Calculated properties

With r2SCAN meta-GGA, we obtain for RuAsSe (space group P213) a calculated bandgap of 0.00 eV.
Calculations on BiGdRa2O6 (space group Fm-3m) with r2SCAN meta-GGA yield a reaction energy for O2 evolution of 4.51 eV per molecule and a mass of O2 liberated in step 1 per unit mass of starting material of 1.7 %.
Calculations on KNiO2 (space group C2/m) with r2SCAN+U (remark: the magnetic order is undecided) yield a largest site-resolved magnetic moment of 0.83 μ_B, a saturation magnetisation μ_0M_s of 0.17 T and a lowest energy among non-FM spin configurations, referenced to FM of 0.0 meV per magnetic atom.
Calculations on AuKS2 (space group P4/mbm) with r2SCAN+rVV10 yield a magnetic moment of 0.00 Bohr magnetons per atom.
Calculations on RbTl2SbF6 (space group Cm) with r2SCAN+rVV10 yield a V/N of 19.8 Å³/atom.
Calculations on HfFe2Br10 (space group P2/c) with r2SCAN+rVV10 (remark: the magnetic order is undecided) yield a magnetic moment of 0.00 Bohr magnetons per atom.
With r2SCAN meta-GGA, we obtain for MnCoPtGe (space group F-43m) a density ρ of 11.53 g cm⁻³, a cohesive energy (E_coh) of 4.74 eV atom⁻¹ and a DOS(EF) of 0.199 per eV per atom.
Calculations on Cu2Li10BN5 (space group C2/m) with r2SCAN meta-GGA yield a density ρ of 2.08 g cm⁻³, an energy above the convex hull of competing phases of 107 meV atom⁻¹ and a cohesive energy (E_coh) of 3.47 eV atom⁻¹.
Calculations on Co4KSe4 (space group Cmmm) with r2SCAN meta-GGA yield a largest site-resolved magnetic moment of 2.12 μ_B, a saturation magnetisation μ_0M_s of 0.00 T, a magnitude of the spin polarisation P at the Fermi energy of 0.0 % and a lowest energy among non-FM spin configurations, referenced to FM of -17 meV per magnetic atom.
Calculations on InHg2AgSe4 (space group I-4) with HSE06 hybrid DFT yield a calculated bandgap of 0.36 eV.
With r2SCAN meta-GGA, we obtain for Au3Mn6Y (space group P4/mmm) a V/N of 17.1 Å³/atom.
Calculations on ordered CsCaBr0.5Cl2.5 (space group P4/m) with HSE06 hybrid DFT yield a calculated bandgap of 6.63 eV.
With DFT (PBE), we obtain for orthorhombic Ni3Ta an enthalpy of formation of -0.36 eV atom⁻¹.
With r2SCAN meta-GGA, we obtain for caesium hexafluorohafnate (space group C2/c) a calculated smallest valence-to-conduction band separation at the same k-point of 7.15 eV.
Calculations on Be2Ni (space group P6_422) with r2SCAN meta-GGA yield a V/N of 8.5 Å³/atom.
Calculations on ordered Hg0.5Cd0.5Se (space group Pna2_1) with r2SCAN+rVV10 yield a first-step gravimetric O2 capacity of 10.2 %.
Calculations on Sr3BaSbI5 (space group P2/m) with r2SCAN+rVV10 yield a calculated bandgap of 1.45 eV.
Calculations on (H3O)Rb2(HSO4)(SO4)·H2O (space group P1) with r2SCAN meta-GGA yield a density ρ of 2.16 g cm⁻³, an energy above the convex hull of competing phases of 29 meV atom⁻¹ and a cohesive energy (E_coh) of 3.94 eV atom⁻¹.
Calculations on CABB double perovskite with HSEsol yield a calculated smallest valence-to-conduction band separation at the same k-point of 3.14 eV, a calculated band gap with SOC of 1.68 eV, a density ρ of 5.02 g cm⁻³ and an energy above the convex hull of competing phases of -6 meV atom⁻¹. In experiments on it, the band gap is 1.95 eV (double perovskite). In experiments on Cs2AgBiBr6 (Fm-3m), the smallest direct gap is 2.5 eV (film, optical absorption).
Calculations on InPt2Cs (space group I-42d) with r2SCAN meta-GGA yield a V/N of 29.8 Å³/atom.
Calculations on Mg2Rb2O3 (space group I2_13) with HSE06 hybrid DFT yield a V/N of 22.3 Å³/atom.
Calculations on Bi2Ag3Cs3 (space group I-43m) with r2SCAN+rVV10 yield a magnetic moment of 0.00 Bohr magnetons per atom.
Calculations on U3N2Te2 (space group I4/mmm) with DFT (PBE) yield a V/N of 21.4 Å³/atom.
With r2SCAN meta-GGA, we obtain for Co2SeCl2 (space group I-4m2) a calculated smallest valence-to-conduction band separation at the same k-point of 1.37 eV.